Benchmark for CaTcO3 (Pnma)

### Volume
| source | value | notes |
|---|---|---|
| DFT (PBE) | 11.77 Å³/atom | calculated |
| r2SCAN meta-GGA | 11.59 Å³/atom | calculated |
| HSE06 hybrid DFT | 11.52 Å³/atom | calculated |
| DFT (PBEsol) | 11.32 Å³/atom | calculated |
| SCAN | 11.53 Å³/atom | calculated |
| r2SCAN+rVV10 | 11.49 Å³/atom | calculated |
| measured | 11.56 Å³/atom | 293 K, diffraction |
| measured | 11.53 Å³/atom | 4 K, diffraction |

### Néel temperature
| source | value | notes |
|---|---|---|
| r2SCAN meta-GGA | 558 K | calculated |
| measured | 800 K | roughly, by neutron diffraction |